When NbIrPb (F-43m, No. 216) is calculated with WC, the energy of formation is -0.2 eV/atom.

We ran DFT (LDA) on Zn₂AsN₃ (Cmc2₁, No. 36) and found that its computed band gap is 1.6 eV.

When VMoNbS₆ (Cm, No. 8) (+1% biaxial strain in the (001) plane) is calculated with r2SCAN+D3(BJ), the volume is 18 Å³/atom.

When Rb₂Cs₂OBr₂ (I4/mmm, No. 139) is calculated with BLYP+D3 (remark: doubtful: the gap is so narrow that the bands may be inverted), the mean electron mass is 0.35 m_e.

When Hf₄ZnGa (I422, No. 97) is calculated with revTPSS, the density of states within about 0.2 eV of the Fermi level is 0.858 states/eV per atom.

When Mo₃Al (Cmcm, No. 63) is calculated with DFT-PBEsol, the density of states within about 0.2 eV of the Fermi level is 0.907 states/eV per atom, the shear modulus (Hill average) is 63.43 GPa, the Young's modulus (Hill average) is 173.9 GPa, the Poisson's ratio (Hill average) is 0.371, the longitudinal speed of sound in a polycrystal is 5.977 km/s and the transverse speed of sound in a polycrystal is 2.705 km/s.

When ordered In₂.₅Ga₀.₅Te₂ (C2/m, No. 12) is calculated with DFT-PBEsol, the bulk modulus is 38 GPa.

We ran DFT-PBEsol on IrN₂ (iridium pernitride) (P2₁/c, No. 14) (-2.4% uniaxial strain along [010]) and found that its lowest optical phonon at the zone centre (negative if imaginary) is 178.8 cm⁻¹.

We ran PET-OMat-S (machine-learned potential) on Sc4HfTiIr6 (C2/m) and found that its volume is 17 Å³/atom.

We ran AK13 on Ag2SrSnCl6 (R3) and found that its mean electronic relative permittivity is 3.111, its long-wavelength refractive index (mean over directions) is 1.764 and its birefringence (extraordinary less ordinary index) is -0.034.

When KAgAsCl6 (C2) is calculated with optB88-vdW, the volume is 28 Å³/atom.

We ran SCAN+rVV10 on BeSe (beryllium selenide) (P4/nmm, No. 129) and found that its volume is 19 Å³/atom.

When B4 magnesium selenide (+2.4% biaxial strain in the (10-10) plane) is calculated with WC, the volume is 27 Å³/atom.

We ran DFT-PBEsol on Ru₃PtAl₄ (Pmmm, No. 47) and found that its phonon-limited resistivity at 300 K is 10 μΩ cm.

When WNb₂Al₉ (Fmmm, No. 69) is calculated with DFT-HSE06, the volume is 15 Å³/atom.

We ran PBEsol+DMFT on YTiRu₂ (P4/mmm, No. 123) and found that its largest lasting moment of a d shell in the paramagnet is 0.027 μB, its largest instantaneous moment of a d shell is 1.544 μB and its mass enhancement of the quasiparticles is 1.103.

Measurements on NaNO2 (Imm2) find an optical gap of 3.14 eV (293.15 K, optical absorption edge). When NaNO2 (Imm2) is calculated with revPBE0, the computed smallest direct gap is 5.486 eV.

When Rb₂NaInF₆ (I4/m, No. 87) (+3.6% biaxial strain in the (110) plane) is calculated with DFT-r2SCAN, the static permittivity is 9.

When Ti3RuCoCu (P4mm) is calculated with MS0, the computed band gap is 0.0 eV.

When NaLuO₂ (P6₃/mmc, No. 194) is calculated with DFT-HSE06, the computed smallest direct gap is 5.310 eV.

When Nb₃MoS₈ (R3m, No. 160) is calculated with r2SCAN+D3(BJ), the lowest optical phonon at the zone centre (negative if imaginary) is 73.99 cm⁻¹.

We ran DFT-PBEsol on V₃IrGeSi₃ (R3, No. 146) (on the lattice of Co3IrGeSi3) (remark: without LO-TO splitting) and found that its top optical phonon is 534 cm-1.

When PbSnSSe (P2/m, No. 10) (-0.5% uniaxial strain along [100]) is calculated with DFT-r2SCAN, the lattice constant a is 7.311 Å, the lattice constant b is 4.246 Å, the lattice constant c is 7.370 Å, the density is 6.728 g/cm³, the mean distance to the nearest neighbour is 2.980 Å and the shortest distance from Sn to its first shell of neighbours is 2.961 Å.

When MgZrN₂ (R-3m, No. 166) (+2% biaxial strain in the (0001) plane) is calculated with MACE-MPA-0+D3(BJ) (machine-learned potential), the energy relative to the unstrained cell is 13.02 meV/atom and the mean in-plane stress, positive in tension is 8.934 GPa.

We ran DFT-HSE06 on Ga₄AlPAs₄ (R3m, No. 160) and found that its volume is 22 Å³/atom.

When unstrained V3Ge (Pm-3n) is measured, the volume is 13.65 Å³/atom (diffraction). We ran TM on A15 V₃Ge (-1.5% uniaxial strain along [001]) and found that its volume is 13 Å³/atom.

We ran MS1 on BeAg2SnS4 (I-42m) and found that its mean electron mass is 0.18 m_e.

We ran AM05 on HgTlAlSeTe₃ (P1, No. 1) and found that its hole mass (harmonic mean over directions) is 0.139 m_e.

We ran HISS on VMnAl₂ (F-43m, No. 216) (-3% uniaxial strain along [110]) and found that its volume is 13 Å³/atom.

When NbW4Mo (C2/m) (at 4 GPa) is calculated with DFT-HSE06, the density of states within about 0.2 eV of the Fermi level is 0.299 states/eV per atom.

When Sc₂TiSnN (P4/mmm, No. 123) is calculated with PET-OMat-S (machine-learned potential), the lowest optical phonon at the zone centre (negative if imaginary) is 121.7 cm⁻¹.

When Au₃Zn (Pm-3m, No. 221) is calculated with MACE-MPA-0 (machine-learned potential), the lowest optical phonon at the zone centre (negative if imaginary) is 58.12 cm⁻¹.